At the DFT-PBE level, Al₂BiLaO₆ (#155) shows an electron effective mass of 0.33 m_e.
According to DFT-PBE, CuSn₂CdO₄ (#44) (remark: doubtful) has a magnetic moment of 0.1 μB/atom.
At the DFT-PBEsol level, Bi₄MnHfCa₂ (#115) shows a density of states within about 0.2 eV of the Fermi level of 0.512 states/eV per atom, a spin polarisation near the Fermi level of -57.34 % and a largest spin moment on one atom of 3.385 μB.
At the DFT-PBE level, MgHfO3 (R32) (remark: without LO-TO splitting) shows a highest zone-center phonon of 675 cm-1.
According to rev-vdW-DF2, Sn4S2SeTe (Pm) (-0.5% biaxial strain in the (100) plane) has an electron effective mass of 0.24 m_e.
At the DFT (LDA) level, AlMo₄S₈ (#216) (+1.5% biaxial strain in the (001) plane, other dimensions held) (remark: doubtful: the average over energy may be far from the value at the Fermi level itself, and can even change the other way) shows a density of states within about 0.4 eV of the Fermi level of 0.374 states/eV per atom.
At the DFT-PBEsol level, stage-1 LiC₆ (+1.5% biaxial strain in the (0001) plane) shows a density of states within about 0.2 eV of the Fermi level of 0.160 states/eV per atom, an energy relative to the unstrained cell of 10.89 meV/atom and a mean in-plane stress, positive in tension of 15.47 GPa.
At the MACE-MPA-0+D3(BJ) (machine-learned potential) level, PtSnS₂Se₂ (#156) (+2.4% uniaxial strain along [1-100]) shows an energy relative to the unstrained cell of 4.313 meV/atom and a uniaxial stress, positive in tension of 2.616 GPa.
According to DFT (LDA), zinc-blende Sn₀.₅Ge₀.₅ (at 4.5 GPa) (remark: without LO-TO splitting) has a highest zone-center phonon of 254 cm-1.
According to RPBE, rock-salt RbF (Fm-3m) has a calculated smallest direct gap of 5.498 eV. Measurements on it find a band gap of 10.0 eV (cubic NaCl).
At the DFT-PBE level, TbN (#225) (-1.6% uniaxial strain along [111]) shows a mean Fermi velocity of 0.884 10⁵ m/s, a largest spin moment on one atom of 5.882 μB, an energy relative to the unstrained cell of 3.298 meV/atom and a uniaxial stress, positive in tension of -4.205 GPa. When unstrained TbN (rock salt, Fm-3m) is measured, the ordered moment is 7 μB (for Tb).
At the DFT-PBEsol level, BC₂N (#17) shows a static dielectric constant of 7.
At the RPBE level, Nb4Ga3Al (Pmmm) shows a formation energy of -0.2 eV/atom.
According to WC, Ir₃Ti₃GeSi₂ (#189) (remark: doubtful: it includes the strain energy of another functional's geometry) has a formation energy of -0.9 eV/atom.
According to rVV10, InP (-2.25% uniaxial strain along [110]) has a volume of 26 Å³/atom. Measurements on unstrained InP (F-43m) find a volume of 25.27 Å³/atom (diffraction).
According to MACE-MPA-0 (machine-learned potential), ZrTaCo₄Si₄ (#12) has a shear modulus (Hill average) of 113.0 GPa, a Young's modulus (Hill average) of 286.9 GPa, a Poisson's ratio (Hill average) of 0.270, a longitudinal speed of sound in a polycrystal of 6.718 km/s, a transverse speed of sound in a polycrystal of 3.773 km/s and an elastic Debye temperature of 531.9 K.
At the DFT-PBEsol level, AlGa₆P₃As₄ (#160) (-1% biaxial strain in the (0001) plane) shows a strain normal to the (0001) plane of 0.479 %.
At the DFT-r2SCAN level, Sn₃Pt₂ (#194) shows a volume of 22 Å³/atom. Measurements on it find a volume of 21.08 Å³/atom (diffraction).
According to HSE06@PBE, ordered Al₀.₇₅Ga₀.₂₅N (#156) has a calculated smallest direct gap of 4.451 eV. When Al0.75Ga0.25N (alloy, P63mc) is measured, the band gap is 5.2 eV (film, doped, 295 K, photoluminescence).
According to CHGNet 0.3.0+D3(BJ) (machine-learned potential), HgCdCe₂O₆ (#155) (+2.4% biaxial strain in the (11-20) plane) has an energy relative to the unstrained cell of 5.127 meV/atom and a mean in-plane stress, positive in tension of 2.199 GPa.
At the DFT (LDA) level, GaCuI₄ (#82) (+1.5% biaxial strain in the (001) plane) shows a hole mass (harmonic mean over directions) of 0.738 m_e.
At the DFT-PBE level, rock-salt MgSe (#225) (+0.75% uniaxial strain along [110]) (remark: without LO-TO splitting) shows a highest zone-center phonon of 177 cm-1.
At the GFN1-xTB (tight binding) level, C (Fd-3m) shows a bulk modulus of 530 GPa. When it is measured, the bulk modulus is 442 GPa (diamond, ultrasonic measurement).
At the DFT-r2SCAN level, ZrMn4Al8 (I4/mmm) shows a lattice constant a of 8.639 Å, a lattice constant c of 4.839 Å, a density of 4.844 g/cm³, a mean distance to the nearest neighbour of 2.538 Å, a shortest distance from Zr to its first shell of neighbours of 2.947 Å and a longest distance from Zr to its first shell of neighbours of 3.285 Å.
According to DFT-r2SCAN, Mg4Zn3O7 (R-3m) (-1.5% uniaxial strain along [1-100]) has a hole mass (harmonic mean over directions) of 1.296 m_e, an energy relative to the unstrained cell of 1.947 meV/atom and a uniaxial stress, positive in tension of -4.281 GPa.
At the PBE+D3(BJ) level, 2H-WSSe shows a volume of 19 Å³/atom.
According to r²SCAN+rVV10, SnMgSeTe (#187) has a volume of 35 Å³/atom.
At the DFT-r2SCAN level, KBr (#225) (on the lattice of KCl) shows a mean distance to the nearest neighbour of 3.145 Å and a mean distance from the Br site to its 6 nearest neighbours of 3.145 Å.
According to PBE+D3(BJ), TaW3S8 (Cm) (+2% biaxial strain in the (100) plane) has a volume of 18 Å³/atom.
According to MACE-MPA-0 (machine-learned potential), ordered GaAs₀.₇₅Sb₀.₂₅ (#8) has a volume of 25 Å³/atom.
According to DFT-PBE, CaSO4 (F-43m) (+1% uniaxial strain along [111]) has a lattice constant a of 8.530 Å, a density of 1.457 g/cm³, a mean distance to the nearest neighbour of 1.604 Å, a shortest distance from O to its first shell of neighbours of 1.483 Å, a longest distance from O to its first shell of neighbours of 1.484 Å and a mean transverse strain of -0.417 %. Experiment gives unstrained CaSO4 (anhydrite, Cmcm) a density of 2.9 g/cm³ (specific gravity).
According to DFT-r2SCAN, Mo3Pt (Pm-3m) has a volume of 15 Å³/atom. In the lab, Mo3Pt (Pm-3n) shows a volume of 15.50 Å³/atom (diffraction).